Pb5Se6 (C2/m), lattice fixed to that of Sn5Se6; DFT-PBEsol; DOS near EF (about ±0.4 eV): 0.501 states/eV per atom
In2Al4N5As (P3m1); DFT-PBEsol; mean atomic volume: 13.7 Å3/atom
Mn3Sn (P6_3/mmc), applied [0001]–[1-100] shear of +3.6%; DFT-HSE06; DOS near EF (about ±0.2 eV): 0.409 states/eV per atom; spin polarization near the Fermi level: -29.39 %; largest single-site spin moment (m_max): 3.584 μB; vs measured: unstrained Mn3Sn (P63/mmc): ordered moment 3 μB (for Mn, by neutron diffraction)
CaZn (Pm-3m); vdW-DF3-opt2 (remark: doubtful: it includes the strain energy of another functional's geometry); ΔE relative to Cmcm: 1.60 meV/atom
Cd2GeSiN4 (I-4); PET-OMAD-S (machine-learned potential); E_form: -0.39 eV per atom
SnGaF5 (Immm); optB88-vdW (remark: doubtful: it includes the strain energy of another functional's geometry); E_form: -2.68 eV per atom
CdHf2Mo (P4/mmm); LAK; mean atomic volume: 20.9 Å3/atom
CaInSi (P6_3/mmc), under 2 GPa; DFT-PBEsol; mean atomic volume: 21.4 Å3/atom
TiTaO4 (Pnc2); DFT-HSE06 (remark: doubtful); computed bandgap: 1.85 eV
C14H18Br2At2N2 (P-1), uniaxially strained by -0.75% along [100]; DFT-HSE06 (remark: doubtful); conduction-band effective mass: 2.74 mₑ
NiTiO3 (R-3); SevenNet-0 (machine-learned potential); configurational energy relative to the ordered R32 structure containing 88% unlike pairs: -26.76 meV/atom
HfTiS3Se (Pm), +1.5% biaxial strain in the (100) plane; HSE06+D3; maximum distance from S to its first-shell neighbors: 2.531 Å; strain perpendicular to the (100) plane: -0.560 %
Ni4Si (P4/nmm); DFT-r2SCAN (remark: doubtful: it includes the strain energy of another functional's geometry); E_form: -0.18 eV per atom
TaMnIr2 (Pmmm), biaxial ε∥ = +1.5%, (001) plane; DFT-PBEsol (remark: not the ground state); maximum distance from Mn to its first-shell neighbors: 2.746 Å; strain perpendicular to the (001) plane: -1.556 %
BaCa2InO4F (I4/mcm); DD-r²SCANH; computed minimum direct band gap: 6.030 eV
Cd2Sn2Se3Te (Amm2), lattice fixed to that of Pb2Sn2Se3Te; DFT (LDA); DOS near EF (about ±0.2 eV): 0.190 states/eV per atom